Calculated properties

## Sb<sub>4</sub>SeTe<sub>5</sub>, Sn-on-Sb substitution (Sn<sub>Sb</sub>) (next to 2 Se and 4 Te) in a sheet, 1 in 8
DFT-PBE results
remark: doubtful: the moment doesn't fit the electron count, so bands are partly filled on this k-mesh
total spin magnetic moment of the cell: 0.778 μ_B
largest on-site spin moment: 0.103 μ_B

## Sn2AsBr [Pmn2_1], free-standing 2D crystal, number of layers: 1
DFT-HSE06 results
E<sub>vac</sub> − E<sub>CBM</sub>: 4.45 eV

## rhombohedral AsSbSeTe<sub>2</sub> [R3m], freestanding sheet, 2 layers
DFT (LDA) results
E<sub>vac</sub> − E<sub>CBM</sub>: 4.55 eV

## hexagonal Hg<sub>3</sub>Ca<sub>3</sub>As<sub>2</sub>P [P-62m]
revPBE+D3(BJ) results
density of states within about 0.4 eV of the Fermi energy: 0.370 states/eV per atom

## γ-Si3N4 [Fd-3m]
DFT-PBEsol results
volume: 8.3 Å³/atom
observed: Si3N4 (P63/m): volume 10.39 Å³/atom (200 K, diffraction)

## monoclinic Ta<sub>2</sub>YLaO<sub>8</sub> [C2], neutral Y-on-Ta antisite defect (Y<sub>Ta</sub>) (site 1 of 2), 24-atom cell
DFT-r2SCAN results
total spin magnetic moment of the cell: 2 μ_B
largest on-site spin moment: 0.641 μ_B

## orthorhombic Sn<sub>3</sub>Ge<sub>3</sub>Si<sub>2</sub> [Fmm2]
GFN1-xTB (tight binding) results
longitudinal sound velocity v<sub>l</sub> (polycrystalline): 4.572 km/s
transverse elastic wave velocity in the polycrystal: 2.264 km/s
Debye temperature Θ<sub>D</sub> from the average sound velocity: 253.5 K

## Al<sub>2</sub>Cl<sub>5</sub>F, freestanding sheet
DFT-PBE results
remark: doubtful: the cell and its end members may not have kept one structure
alloy formation energy referenced to the corresponding AlCl<sub>3</sub> and AlF<sub>3</sub> sheets: 18.82 meV/atom

## orthorhombic Ni<sub>2</sub>GeSi [Pmm2]
MACE-MPA-0 (machine-learned potential) results
elastic tensor component C<sub>44</sub>: 74.99 GPa
ν<sub>H</sub>: 0.344
longitudinal sound velocity v<sub>l</sub> (polycrystalline): 5.602 km/s
transverse elastic wave velocity in the polycrystal: 2.735 km/s
Debye temperature Θ<sub>D</sub> from the average sound velocity: 395.4 K

## tetragonal NbSiAs (1 0 0) [P4/nmm], 7.0 Å film
DFT-PBE results
surface formation energy: 1.84 J/m^2

## rhombohedral Ga<sub>3</sub>InO<sub>6</sub> [R3]
MACE-MPA-0 (machine-learned potential) results
heat of formation: -1.90 eV per atom

## rhombohedral copper chromium disulfide [R3m]
DFT-HSE06 results
computed energy band gap: 1.06 eV
observed: CuCrS2 (R3m): band gap 0.83 eV (nanostructure, UV-vis-NIR absorption)